Computed values

r²SCAN+rVV10 predicts that CaZn2Sn in Fm-3m has an atomic volume of 20.7 Å3/atom. DFT (r2SCAN) gives PbSn4S5 in C2/m an atomic volume of 24.9 Å3/atom. r²SCAN+D3(BJ)-ATM gives BNbO4 in F-43m an atomic volume of 18.2 Å3/atom. Experimentally, BNbO4 (I41/amd) has a volume of 8.81 Å³/atom (diffraction). HSE12s predicts that Al2B5N6P in R3m has an atomic volume of 7.8 Å3/atom. DFT (r2SCAN) gives Sr2In2O5 in P4/mmm an atomic volume of 15.2 Å3/atom. As measured, Sr2In2O5 (Ima2) has a volume of 15.46 Å³/atom (diffraction). DFT (r2SCAN) gives Pd2AgGa in P4/mmm an atomic volume of 15.2 Å3/atom. rVV10 gives TiPt2S2Se4 in P3m1 an atomic volume of 21.6 Å3/atom. PET-OMat-S+D3(BJ) (machine-learned potential) gives beta-NbNO an atomic volume of 10.9 Å3/atom. In the lab, NbNO (P21/c) shows a volume of 10.65 Å³/atom (diffraction). hybrid DFT (HSE06) predicts that LiZrSe2 in P-3m1 (+0.75% uniaxial strain along [0001]) has an atomic volume of 20.0 Å3/atom. DFT (r2SCAN) gives Hf2CS in R-3m an atomic volume of 15.1 Å3/atom. DFT (PBEsol) gives ordered HgS0.6Se0.4 in R3m an atomic volume of 26.7 Å3/atom. DFT (r2SCAN) gives metallic silver (Ag) in Fm-3m (-1.5% biaxial strain in the (111) plane) an atomic volume of 17.0 Å3/atom. Experimentally, unstrained Ag (Fm-3m) has a volume of 16.87 Å³/atom (diffraction). r²SCAN+SOC gives Au2Ge2BiSb in Pm (+1% uniaxial strain along [001]) an atomic volume of 23.0 Å3/atom. optPBE-vdW gives Ta3InB in Pm-3m an atomic volume of 17.2 Å3/atom. DFT (r2SCAN) gives Li2TlGaTe4 in I-4 (-2% uniaxial strain along [001]) an atomic volume of 32.1 Å3/atom. DFT (PBEsol) predicts that TiV5Al2C4 in P3m1 has an atomic volume of 11.0 Å3/atom.